Simulation summary

formula & space group & method & theoretical band-gap energy [eV] & lab value \\
\hline
H3 Na1 S1 Se1 & P2$_{1}$, no. 4 & DD-RSH-CAM with spin-orbit coupling & 5.0 & - \\
BiTaO4 & C2/c & r2SCAN+D3 & 3.3 & BiTaO4 (phase not stated): band gap = 2.6 eV \\
Ag2 As1 F5 O1 & Imm2, no. 44 & HSE06 & 3.3 & - \\
YCoGe2 & Cmcm & r2SCAN & 0.0 & - \\
KNaCu5P3 & R3m & r2SCAN+rVV10 & 0.0 & - \\
O4 Sb1 Ta1 & Cc, no. 9 & G0W0 with spin-orbit coupling & 4.3 & O4 Sb1 Ta1 (Pna21): band gap = 3.7 eV (powder, diffuse reflectance) \\
AgHgGaTe3 & Cm & HSE06+D3 & 0.5 & - \\
rhombohedral lanthanum oxyfluoride & - & PBEsol & 4.2 & - \\
Au2 Hg1 I4 & C222, no. 21 & HSE06 & 1.6 & - \\
Ag1 Br2 Li1 & R$\bar{3}$m, no. 166 & DD-RSH-CAM with spin-orbit coupling & 5.0 & - \\
ordered LiMg$_{0.5}$Hg$_{0.5}$ & Fm$\bar{3}$m, no. 225 & r2SCAN & 0.0 & - \\
ordered InGe$_{0.5}$Si$_{0.5}$O$_{3}$ & P312, no. 149 & HSE06 & 3.9 & - \\
Cu1 Li3 Mn1 O5 & C2/m, no. 12 & r2SCAN+U & 0.7 & - \\
KBr3 & Pnnm & HSE06 & 3.2 & - \\
Zn3AlPS3 & R3m & HSE06 & 3.0 & - \\
Ba2MgZnS4 & Cm & r2SCAN+rVV10 & 2.5 & - \\